Q: What does WC give for Nb8C3N5 (#47)?
A: The calculated band gap is 0.00 eV.

Q: What does PBE0 give for ZrSi2N4 (Pm) (-1% uniaxial strain along [100])?
A: The calculated band gap is 4.00 eV.

Task: estimate the SCAN result for Pb2NbSnO6 (#107).
Answer: calculated band gap 0.00 eV

Task: estimate the HSE06@PBE result for CdMgGa4O8 (#216).
Answer: calculated band gap 3.88 eV

Q: What does PBE give for Na2Li2AsBr (#160) (remark: doubtful: the gap is so narrow that the bands may be crossed or inverted)?
A: The calculated band gap is 0.12 eV.

Q: What does r²SCANh give for layered lithium cobalt oxide (#166)?
A: The calculated band gap is 3.22 eV.

Q: What does r2SCAN give for LaIrGe3 (#107) (at 6 GPa)?
A: The calculated band gap is 0.00 eV.
As measured, LaIrGe3 (I4mm) at ambient pressure has a band gap of 0 eV (a metal, no gap).

Q: What does GW (G0W0 from PBE) give for HfZr2TiO8 (#21) (-2% biaxial strain in the (001) plane)?
A: The calculated band gap is 4.71 eV.